Calculated properties

WRuN2 (R-3m)
functional: PBEsol
calculated density: 13.35 g/cc
average distance from each atom to its closest neighbor: 2.140 Å
length of lattice vector a: 3.179 Å
unit cell dimension c: 13.35 Å
mean distance d_avg of the 6 nearest atoms from the Ru site: 2.135 Å

MgBrI (P3m1), +1.6% uniaxial strain along [11-20]
functional: GW (G₀W₀@PBE)
calculated bandgap energy: 4.82 eV

Ge2SbBiTe5 (P3m1)
functional: GW (G₀W₀@PBE)
calculated bandgap energy: 0.53 eV

Ta2NbP3 (P-3m1)
functional: r2SCAN
mean density of states in a window of roughly ±0.2 eV centred on EF: 0.590 states/eV per atom
GH: 92.42 GPa
aggregate Young's modulus Y (VRH): 237.4 GPa
elastic modulus C11: 305.9 GPa
elastic modulus C12: 109.0 GPa
elastic modulus C13: 142.1 GPa

GaAl4InN6 (P3m1)
functional: HSE06@PBE
calculated bandgap energy: 2.71 eV

ZnCr4SiC2 (P-6m2), -1.6% equibiaxial strain in (0001)
functional: PBE
mean density of states in a window of roughly ±0.2 eV centred on EF: 0.703 states/eV per atom

AgLiS (F-43m)
functional: MACE-MPA-0 (machine-learned potential)
GH: 15.75 GPa
aggregate Young's modulus Y (VRH): 42.56 GPa
elastic modulus C11: 68.27 GPa
elastic modulus C12: 37.41 GPa
elastic modulus C44: 15.96 GPa
polycrystalline Poisson's ratio ν (Hill average): 0.351

Ta2KNaO6 (R3), at p = 2 GPa
functional: HSE06@PBE
calculated bandgap energy: 4.14 eV

PtHfSe4 (C2/m), -2% equibiaxial strain in (100)
functional: r²SCAN+rVV10
d_max from Se to its first coordination shell: 2.654 Å
out-of-plane strain normal to (100): 1.776 %

Zn4STe2Se (Pmm2)
functional: MACE-MPA-0 (machine-learned potential)
formation energy from the elements: -0.59 eV/atom

Tl3AsS3 (R3m)
functional: PBEsol
length of lattice vector a: 9.446 Å
unit cell dimension c: 6.975 Å
calculated density: 7.248 g/cc
average distance from each atom to its closest neighbor: 2.586 Å
smallest first-neighbour distance of sulfur: 2.270 Å
d_max from S to its first coordination shell: 2.270 Å
experiment: a = 9.571, c = 6.989 Å (single crystal, single-crystal diffraction), density = 7.18 g/cm³ (ellisite, calculated from X-ray cell)

Ge2Pb5C5 (P3m1), at p = 1 GPa
functional: optB86b-vdW
mean density of states in a window of roughly ±0.4 eV centred on EF: 0.323 states/eV per atom